Computed values

According to DFT (PBEsol), GaVGe2 [R3m] (on the lattice of InVGe2) has a N(E) within ~0.2 eV of E_F of 0.568 states/eV per atom and an average electron speed at the Fermi level of 3.731 10⁵ m/s.

At the MS2 level, AlNdGe [I4_1md, tetragonal] shows a N(E) within ~0.2 eV of E_F of 0.865 states/eV per atom, a spin polarization near the Fermi level of 64.72 % and a maximum atom-resolved spin moment of 2.831 μ_B. Experiment gives it an ordered moment of 3.03 μB (tetragonal LaPtSi type, for Nd, 1.5 K, single crystal neutron diffraction).

According to r2SCAN meta-GGA, MoAg [Cmmm] (+2.4% uniaxial strain along [100], other dimensions held) has a N(E) within ~0.2 eV of E_F of 0.670 states/eV per atom and an average electron speed at the Fermi level of 5.947 10⁵ m/s.

At the LDA (VWN) level, PtHf3 [P6_3/mmc, hexagonal] shows a N(E) within ~0.2 eV of E_F of 1.043 states/eV per atom.

According to r2SCAN meta-GGA, Ru3LaSi2 [P6/mmm, hexagonal] (+4.5% biaxial strain in the (0001) plane) has a N(E) within ~0.2 eV of E_F of 0.446 states/eV per atom.

At the DFT (PBEsol) level, Ti6BSi2 [P-62m] (+1.6% biaxial strain in the (0001) plane) shows a N(E) within ~0.2 eV of E_F of 0.634 states/eV per atom, a strain energy of 6.674 meV atom⁻¹ and a mean in-plane normal stress in the tension-positive convention of 4.726 GPa.

According to LDA (VWN), LuPtBi [P42/mmc] has a N(E) within ~0.2 eV of E_F of 0.463 states/eV per atom.

At the revTPSS level, Ti6ZnSb [P-6m2] (at 7.5 GPa) shows a N(E) within ~0.2 eV of E_F of 0.793 states/eV per atom.

At the rSCAN level, AgPt2BiO4 [I4/mmm] shows a N(E) within ~0.2 eV of E_F of 1.004 states/eV per atom.

According to DFT (PBE), InTaSe2 [P-6m2, hexagonal] has a N(E) within ~0.2 eV of E_F of 0.435 states/eV per atom, an average electron speed at the Fermi level of 4.628 10⁵ m/s, a polarization-averaged intraband plasma energy of 3.501 eV, an ω_p (basal plane) of 3.796 eV, a Drude ħω_p (c-axis component) of 2.819 eV and a ρ_0λ averaged over transport directions of 22.64 10⁻¹⁶ Ω m².

According to r2SCAN meta-GGA, Al3Cu2Ir [Fmm2, orthorhombic] (at 1.5 GPa) has a N(E) within ~0.2 eV of E_F of 0.301 states/eV per atom.

According to GFN1-xTB (tight binding), SnSi3C2Ge2 [P3m1, trigonal] has a N(E) within ~0.2 eV of E_F of 0.223 states/eV per atom.